With MS-B86bl, we obtain for K2PbGeBr6 (space group R3) a calculated E_gap of 2.67 eV.

Calculations on ordered Sn0.25Ge1.75C (space group P3m1, no. 156) (+1% uniaxial strain along [11-20]) with hybrid DFT (HSE06) yield a calculated E_gap of 0.00 eV.

Calculations on Ba3SSe2 (space group C2/c, no. 15) with hybrid DFT (HSE06) yield a calculated E_gap of 2.85 eV.

With sX-LDA, we obtain for CaZn2Se3 (space group P3m1, no. 156) a calculated E_gap of 2.09 eV.

With DFT-PBEsol, we obtain for NbNi2 (space group Cmcm, no. 63) (+0.8% biaxial strain in the (001) plane) a calculated E_gap of 0.00 eV.

With HISS, we obtain for Ca2P (space group R-3m, no. 166) a calculated E_gap of 0.00 eV.

Calculations on CdIn2SnO6 (space group R-3, no. 148) with hybrid DFT (HSE06) yield a calculated E_gap of 2.52 eV.

With hybrid DFT (HSE06), we obtain for ScPt5Al2 (space group I4/mmm, no. 139) a calculated E_gap of 0.00 eV.

Calculations on Sr2Br3Cl (space group P-4m2) with DFT (r2SCAN) yield a calculated E_gap of 4.94 eV.

Calculations on TaIrSn (space group F-43m, no. 216) with hybrid DFT (HSE06) yield a calculated E_gap of 1.63 eV. Experimentally, it has an optical gap of 2.4 eV (diffuse reflectance).

Calculations on ordered Cd0.75Zn0.25S0.75Te0.25 (space group P3m1, no. 156) (-3% biaxial strain in the (0001) plane) with PBE0 yield a calculated E_gap of 1.04 eV.

Calculations on ordered Mg0.5Zn0.5S0.75Te0.25 (space group R3m, no. 160) (+1.5% biaxial strain in the (0001) plane, other dimensions held) with M05 yield a calculated E_gap of 2.19 eV.